Computed values

Formula, Symmetry, System, Method, Average volume per atom [Å³/atom], observed
TiPtAuZn, I-4m2, -, DFT (r2SCAN), 15.6, -
Sc3In3Ga2N8, P2/m, biaxially strained by +1.2% in the (010) plane, r2SCAN+D3(BJ)+SOC, 11.5, -
NaCuCdS2, P3m1, -, DFT (r2SCAN), 20.0, -
HfZrN2O, I4mm, -, PET-OMat-S+D3(BJ) (machine-learned potential), 17.4, -
Ga2PSb, I-42d, -, PET-MAD-S 1.6 (machine-learned potential), 24.1, -
Ru2CuAl9, P-3m1, -, r2SCAN-L, 14.2, -
Cd3HgSb4As4, R3m, -, PET-OMat-S (machine-learned potential), 27.2, -
HgSiF6, R-3, -, r2SCAN+D4+SOC, 12.2, -
Al4SiC4, P6_3mc, biaxially strained by +0.75% in the (0001) plane, hybrid DFT (HSE06), 11.3, "unstrained Al4SiC4 (P63mc): volume = 11.20 Å³/atom (298 K, diffraction)"
Be2PN3, Cmc2_1, uniaxially strained by -0.75% along [001], DFT (PBEsol), 7.8, -
Ti4Ru3Al, P4/mmm, -, DFT (PBEsol), 14.5, -
TiGa2Al, I4/mmm, -, r2SCAN+SOC, 15.3, -